GGA-PBEsol run on MoWNb [I4mm, #107] finished: computed bandgap energy = 0.00 eV
HSE06 hybrid DFT run on HfO2 [P42/nmc] finished: computed bandgap energy = 6.30 eV [observed: HfO2 (phase not stated): band gap = 5.8 eV]
PBE0 run on ZnTe [F-43m, #216], under uniaxial strain of -4.5% in the [110] direction, other dimensions fixed finished: computed bandgap energy = 2.60 eV [observed: unstrained ZnTe (F-43m): band gap = 2.39 eV (2 K)]
PBE0@PBE run on AlInN2 [P3m1, #156], uniaxial strain ε = +3% along [0001] finished: computed bandgap energy = 2.12 eV [observed: Al0.5In0.5N (alloy, wurtzite, P63mc): optical gap = 2.56 eV (film, sputtered on sapphire, degenerate n-type 10^20-10^21 cm-3, Burstein-Moss shifted)]